DFT-PBE gives Hg substituting for Ga (site 2 of 4) in InGa4AlSb6 (P3m1) (1 in 12) (remark: doubtful) a net spin moment of the cell of 0.260 μB and a largest spin moment on one atom of 0.010 μB. PET-OMAD-S (machine-learned potential) gives TaNbW12 (Cmmm) a bulk modulus of 273 GPa. DFT (r2SCAN) predicts that the (1 0 0) NiFe surface (C2/m) (film thickness 4.1 Å) has a net moment of 1.8 μB per atom. SevenNet-l3i5 (machine-learned potential) predicts that the (11-20) surface of GeSiCSn (R3m) (3.8 Å film) has a surface energy of 0.9 J/m². PBE+D3(BJ) predicts that Sn2S3Se (Cm) has a calculated smallest direct gap of 1.208 eV. DFT-PBEsol gives Cr2SbTe (P-6m2) a volume of 20 Å³ per atom. DFT (r2SCAN) gives the (11-20) surface of SnGeSeTe (R3m) (4.2 Å film) a surface energy of 0.2 J/m². DFT (r2SCAN) gives the (11-20) K2PtSi2 surface (P-3m1) (film thickness 8.6 Å) an electron affinity of 3.6 eV. MACE-MPA-0+D3(BJ) (machine-learned potential) gives TeSe (C2) (remark: doubtful: it relaxed to a cell whose proportions differ from the given one's by over 8%) a shear modulus (Hill average) of 9.93 GPa, a Young's modulus (Hill average) of 26.49 GPa, an energy of mixing from Te and Se in the P3121 structure of 0.723 meV/atom, a Poisson's ratio (Hill average) of 0.334, a longitudinal speed of sound in a polycrystal of 2.526 km/s and a transverse speed of sound in a polycrystal of 1.262 km/s. DFT-PBEsol gives a neutral native Ni interstitial in NiMoP2 (P6_3/mmc) (32-site supercell) a density of states within about 0.4 eV of the Fermi level of 0.336 states/eV per atom. vdW-DF-cx predicts that Sn on the Ga site (next to 1 As, 1 P and 2 Sb) in Ga2Al4As2PSb3 (Pm) (site fraction 1/4) (remark: doubtful: it includes the strain energy of another functional's geometry) has a substitution energy of 1.0 eV. DFT-PBEsol gives the (0 1 0) ScInAlN3 surface (Imm2) (film thickness 8.9 Å) a surface energy of 1.0 J/m². DFT-PBEsol gives the (1 0 0) Co2PtAl surface (I4/mmm) (film thickness 5.5 Å) a mean distance to the nearest neighbour of 2.512 Å, a distance between the film's outermost nuclei of 3.668 Å and a shortest distance between two atoms of 2.484 Å. DFT-PBE predicts that Cd4Zn4SeTe7 (Pm) has an energy of formation of -0.5 eV per atom. Experiment gives Au3In (Pmmn) a volume of 17.98 Å³/atom (diffraction). PET-OMat-S (machine-learned potential) predicts that Au3In (Pmmn) has a volume of 19 Å³ per atom. DFT-PBEsol gives a neutral Hf-on-Zr antisite (site 1 of 2) in HfZr3O8 (I-42m) (24-atom cell) a mean outward shift of the defect site's first shell of neighbours of -0.015 Å and a largest shift of a host atom of 0.016 Å. MACE-MPA-0+D3(BJ) (machine-learned potential) gives a two-dimensional structure of ordered InSe0.75S0.25 (Cm) (thickness of 2 layers) a cleavage energy of 0.3 J/m². Measurements on AgInS2 (tetragonal chalcopyrite-type) find a band gap of 1.87 eV. DFT-PBE gives silver indium sulfide (AgInS2) (R-3m) (remark: doubtful: the gap is so narrow that the bands may be crossed or inverted) a calculated band gap of 0.0 eV. DFT-PBE gives the (11-20) YNaOS surface (P3m1) (film thickness 4.2 Å) (remark: doubtful: it includes the strain energy of another functional's geometry) a surface energy of 0.4 J/m². In the lab, bulk AgGaTe2 (chalcopyrite, I-42d) shows a band gap of 1.32 eV (direct). DFT (LDA) gives the (110) surface of AgGaTe2 (I-42d) (11.1 Å film) a calculated band gap of 1.2 eV. PET-OMAD-S (machine-learned potential) gives the (10-10) Zr2VN3 surface (P-3m1) (film thickness 8.1 Å) a surface energy of 2.5 J/m². Experimentally, LaNi5 (P6/mmm) has a volume of 14.42 Å³/atom (diffraction). SevenNet-l3i5 (machine-learned potential) gives CaCu5-type lanthanum pentanickel a volume of 14 Å³ per atom. DFT (LDA) predicts that the (10-10) surface of wurtzite ZnS (P63mc) (16.2 Å film) has a mean distance to the nearest neighbour of 2.256 Å, a distance between the film's outermost nuclei of 14.32 Å and a shortest distance between two atoms of 2.171 Å. PBEsol+D3 predicts that the (0 1 0) LiInF4 surface (Pbcn) (film thickness 11.7 Å) (remark: doubtful: it includes the strain energy of another functional's geometry) has a surface energy of 0.8 J/m². Experimentally, bulk RbCl (Fm-3m) has a band gap of 8.3 eV. HSE06@PBE predicts that the (001) surface of rock-salt RbCl (Fm-3m) (16.7 Å film) has a calculated band gap of 6.0 eV. DFT-PBEsol predicts that the (100) surface of Y2Si3N4O3 (P-421m) (7.6 Å film) has an electron affinity of 3.1 eV. DFT (LDA) predicts that the (110) surface of rock-salt SrO (Fm-3m) (5.4 Å film) has a mean distance to the nearest neighbour of 2.458 Å, a distance between the film's outermost nuclei of 3.417 Å and a shortest distance between two atoms of 2.438 Å. DFT (LDA) predicts that cesium magnesium chloride (CsMgCl3) (P6_3/mmc) has an energy of formation of -2.3 eV per atom. MS2 predicts that Lu4Al3GaO12 (R3) has a mean electron mass of 0.39 electron masses. DFT (r2SCAN) gives TiPtSi (Pnma) a volume of 15 Å³ per atom. DFT-PBEsol gives the (0 1 0) In4N3Cl3 surface (Cm) (film thickness 7.6 Å) an ionization potential of 5.5 eV. hybrid DFT (HSE06) gives the (001) surface of CaMoO4 (I41/a) (8.3 Å film) an ionization potential of 8.5 eV.